intermetallic Sc2RuAl3 (P6_3/mmc)
functional: r²SCAN
highest lattice vibrational frequency: 477 cm^-1
phonon band center: 227 cm^-1
ΘD from the first moment of the phonon DOS: 435 K
largest frequency gap in the phonon band structure: 25 cm^-1
zero-point energy (ZPE): 42.1 meV per atom
isochoric specific heat capacity (298 K): 0.493 J/(g K)

barium ruthenium oxide Ba2Ru7O18 (P-1)
functional: r²SCAN
remark: may be too low, without LO-TO splitting
highest lattice vibrational frequency: 758 cm^-1

ordered CdTe0.2S0.8 (R3m)
functional: r2SCAN+rVV10
remark: may be too low, without LO-TO splitting
highest lattice vibrational frequency: 298 cm^-1

Cs2UO2Se2 (C2/m)
functional: r2SCAN+rVV10
highest lattice vibrational frequency: 855 cm^-1
highest longitudinal-optic mode frequency at the Brillouin zone centre: 855 cm^-1
phonon band center: 184 cm^-1
ΘD from the first moment of the phonon DOS: 353 K
largest frequency gap in the phonon band structure: 446 cm^-1
zero-point energy (ZPE): 34.2 meV per atom

hexagonal MoP
functional: r²SCAN
highest lattice vibrational frequency: 443 cm^-1
phonon band center: 289 cm^-1
ΘD from the first moment of the phonon DOS: 555 K
largest frequency gap in the phonon band structure: 21 cm^-1
zero-point energy (ZPE): 53.8 meV per atom
isochoric specific heat capacity (298 K): 0.331 J/(g K)
measured: Debye temperature 573 K (hexagonal WC-type, single crystal, calorimetric, specific heat)

Zn2Al2S5 (P21)
functional: r²SCAN
highest lattice vibrational frequency: 511 cm^-1
highest longitudinal-optic mode frequency at the Brillouin zone centre: 511 cm^-1
phonon band center: 254 cm^-1
ΘD from the first moment of the phonon DOS: 488 K
largest frequency gap in the phonon band structure: 45 cm^-1
zero-point energy (ZPE): 47.3 meV per atom

lanthanum oxide LaO2 (P-1)
functional: r²SCAN
highest lattice vibrational frequency: 1170 cm^-1
phonon band center: 277 cm^-1
ΘD from the first moment of the phonon DOS: 532 K
largest frequency gap in the phonon band structure: 630 cm^-1
zero-point energy (ZPE): 51.5 meV per atom
isochoric specific heat capacity (298 K): 0.370 J/(g K)

SrZr2F11 (Ibam)
functional: r²SCAN
remark: has imaginary modes; may be too low, without LO-TO splitting
highest lattice vibrational frequency: 599 cm^-1

FeTe (Cmme)
functional: r2SCAN+rVV10
highest lattice vibrational frequency: 254 cm^-1
phonon band center: 146 cm^-1
ΘD from the first moment of the phonon DOS: 281 K
largest frequency gap in the phonon band structure: 6 cm^-1
zero-point energy (ZPE): 27.2 meV per atom
isochoric specific heat capacity (298 K): 0.259 J/(g K)

calcium silver oxide Ca3AgO4 (Pm-3m)
functional: r²SCAN
remark: has imaginary modes; may be too low, without LO-TO splitting
highest lattice vibrational frequency: 494 cm^-1

lanthanum manganese gallium oxide La2MnGaO6 (P2_1/c)
functional: r2SCAN+U
highest lattice vibrational frequency: 697 cm^-1
phonon band center: 311 cm^-1
ΘD from the first moment of the phonon DOS: 597 K
largest frequency gap in the phonon band structure: 0 cm^-1
zero-point energy (ZPE): 57.9 meV per atom
isochoric specific heat capacity (298 K): 0.405 J/(g K)

rubidium lithium cobalt hydride Rb2LiCoH6 (P-3m1)
functional: r²SCAN
highest lattice vibrational frequency: 1745 cm^-1
phonon band center: 717 cm^-1
ΘD from the first moment of the phonon DOS: 1376 K
largest frequency gap in the phonon band structure: 443 cm^-1
zero-point energy (ZPE): 133.4 meV per atom
isochoric specific heat capacity (298 K): 0.523 J/(g K)

SrCaFe(PO4)2 (P-1)
functional: r2SCAN+U
highest lattice vibrational frequency: 1153 cm^-1
highest longitudinal-optic mode frequency at the Brillouin zone centre: 1153 cm^-1
phonon band center: 444 cm^-1
ΘD from the first moment of the phonon DOS: 853 K
largest frequency gap in the phonon band structure: 284 cm^-1
zero-point energy (ZPE): 82.7 meV per atom

rubidium aluminum fluoride RbAlF4 (Pmmn)
functional: r²SCAN
highest lattice vibrational frequency: 788 cm^-1
highest longitudinal-optic mode frequency at the Brillouin zone centre: 784 cm^-1
phonon band center: 304 cm^-1
ΘD from the first moment of the phonon DOS: 582 K
largest frequency gap in the phonon band structure: 0 cm^-1
zero-point energy (ZPE): 56.5 meV per atom

CuB2O4 (I-42d)
functional: r²SCAN
highest lattice vibrational frequency: 1205 cm^-1
phonon band center: 625 cm^-1
ΘD from the first moment of the phonon DOS: 1199 K
largest frequency gap in the phonon band structure: 10 cm^-1
zero-point energy (ZPE): 116.3 meV per atom
isochoric specific heat capacity (298 K): 0.613 J/(g K)

Ho(OH)2Cl (P2_1/m)
functional: r2SCAN+rVV10
highest lattice vibrational frequency: 3721 cm^-1
highest longitudinal-optic mode frequency at the Brillouin zone centre: 3721 cm^-1
phonon band center: 744 cm^-1
ΘD from the first moment of the phonon DOS: 1427 K
largest frequency gap in the phonon band structure: 2815 cm^-1
zero-point energy (ZPE): 138.4 meV per atom

Sr2ZnSi2O7 (P-42_1m)
functional: r²SCAN
highest lattice vibrational frequency: 1072 cm^-1
highest longitudinal-optic mode frequency at the Brillouin zone centre: 1072 cm^-1
phonon band center: 415 cm^-1
ΘD from the first moment of the phonon DOS: 797 K
largest frequency gap in the phonon band structure: 162 cm^-1
zero-point energy (ZPE): 77.3 meV per atom

SrTeO3·H2O (P2_1/c)
functional: r2SCAN+rVV10
highest lattice vibrational frequency: 3301 cm^-1
highest longitudinal-optic mode frequency at the Brillouin zone centre: 3301 cm^-1
phonon band center: 654 cm^-1
ΘD from the first moment of the phonon DOS: 1255 K
largest frequency gap in the phonon band structure: 1407 cm^-1
zero-point energy (ZPE): 121.7 meV per atom

rubidium platinum sulfide Rb2Pt3S4 (Fmmm)
functional: r2SCAN+rVV10
highest lattice vibrational frequency: 393 cm^-1
phonon band center: 175 cm^-1
ΘD from the first moment of the phonon DOS: 335 K
largest frequency gap in the phonon band structure: 66 cm^-1
zero-point energy (ZPE): 32.5 meV per atom
isochoric specific heat capacity (298 K): 0.234 J/(g K)

ordered BeGe0.5Si0.5N2 (I-4)
functional: r²SCAN
highest lattice vibrational frequency: 1022 cm^-1
highest longitudinal-optic mode frequency at the Brillouin zone centre: 1022 cm^-1
phonon band center: 589 cm^-1
ΘD from the first moment of the phonon DOS: 1131 K
largest frequency gap in the phonon band structure: 36 cm^-1
zero-point energy (ZPE): 109.6 meV per atom

FeGeMoO6 (P4_2nm)
functional: r2SCAN+U
highest lattice vibrational frequency: 820 cm^-1
phonon band center: 402 cm^-1
ΘD from the first moment of the phonon DOS: 771 K
largest frequency gap in the phonon band structure: 0 cm^-1
zero-point energy (ZPE): 74.8 meV per atom
isochoric specific heat capacity (298 K): 0.508 J/(g K)

GdMnGe2O7 (Cmme)
functional: r2SCAN+U
highest lattice vibrational frequency: 857 cm^-1
highest longitudinal-optic mode frequency at the Brillouin zone centre: 841 cm^-1
phonon band center: 392 cm^-1
ΘD from the first moment of the phonon DOS: 752 K
largest frequency gap in the phonon band structure: 82 cm^-1
zero-point energy (ZPE): 72.9 meV per atom

Tb4FeGa6Ge6 (Im-3m)
functional: r²SCAN
highest lattice vibrational frequency: 203 cm^-1
phonon band center: 128 cm^-1
ΘD from the first moment of the phonon DOS: 245 K
largest frequency gap in the phonon band structure: 0 cm^-1
zero-point energy (ZPE): 23.8 meV per atom
isochoric specific heat capacity (298 K): 0.265 J/(g K)

cerium yttrium nitride CeY4N5 (I4/m)
functional: r²SCAN
highest lattice vibrational frequency: 526 cm^-1
phonon band center: 278 cm^-1
ΘD from the first moment of the phonon DOS: 533 K
largest frequency gap in the phonon band structure: 0 cm^-1
zero-point energy (ZPE): 51.6 meV per atom
isochoric specific heat capacity (298 K): 0.374 J/(g K)

SiS2 (P2_1/c)
functional: r2SCAN+rVV10
highest lattice vibrational frequency: 623 cm^-1
highest longitudinal-optic mode frequency at the Brillouin zone centre: 623 cm^-1
phonon band center: 308 cm^-1
ΘD from the first moment of the phonon DOS: 590 K
largest frequency gap in the phonon band structure: 46 cm^-1
zero-point energy (ZPE): 57.2 meV per atom

magnesium cobalt oxide Mg2Co3O8 (P-1)
functional: r2SCAN+U
highest lattice vibrational frequency: 752 cm^-1
highest longitudinal-optic mode frequency at the Brillouin zone centre: 734 cm^-1
phonon band center: 435 cm^-1
ΘD from the first moment of the phonon DOS: 834 K
largest frequency gap in the phonon band structure: 0 cm^-1
zero-point energy (ZPE): 80.9 meV per atom

lanthanum scandium chromium sulfide La2ScCrS6 (P2_1/c)
functional: r²SCAN
highest lattice vibrational frequency: 377 cm^-1
highest longitudinal-optic mode frequency at the Brillouin zone centre: 373 cm^-1
phonon band center: 202 cm^-1
ΘD from the first moment of the phonon DOS: 387 K
largest frequency gap in the phonon band structure: 0 cm^-1
zero-point energy (ZPE): 37.5 meV per atom

Ga2(SeO3)3 (P6_3/m)
functional: r²SCAN
highest lattice vibrational frequency: 840 cm^-1
phonon band center: 384 cm^-1
ΘD from the first moment of the phonon DOS: 736 K
largest frequency gap in the phonon band structure: 40 cm^-1
zero-point energy (ZPE): 71.4 meV per atom
isochoric specific heat capacity (298 K): 0.494 J/(g K)

lanthanum bismuth copper sulfide La2BiCuS5 (Pnma)
functional: r²SCAN
highest lattice vibrational frequency: 323 cm^-1
phonon band center: 163 cm^-1
ΘD from the first moment of the phonon DOS: 313 K
largest frequency gap in the phonon band structure: 0 cm^-1
zero-point energy (ZPE): 30.3 meV per atom
isochoric specific heat capacity (298 K): 0.297 J/(g K)

Cd2ZnO3 (Imm2)
functional: r²SCAN
remark: may be too low, without LO-TO splitting
highest lattice vibrational frequency: 533 cm^-1

calcium platinum oxide Ca2Pt3O8 (R-3m)
functional: r²SCAN
highest lattice vibrational frequency: 662 cm^-1
highest longitudinal-optic mode frequency at the Brillouin zone centre: 661 cm^-1
phonon band center: 383 cm^-1
ΘD from the first moment of the phonon DOS: 734 K
largest frequency gap in the phonon band structure: 9 cm^-1
zero-point energy (ZPE): 71.2 meV per atom

double perovskite Sr2FeIrO6 (C2/m)
functional: r2SCAN+U
remark: has imaginary modes; may be too low, without LO-TO splitting
highest lattice vibrational frequency: 765 cm^-1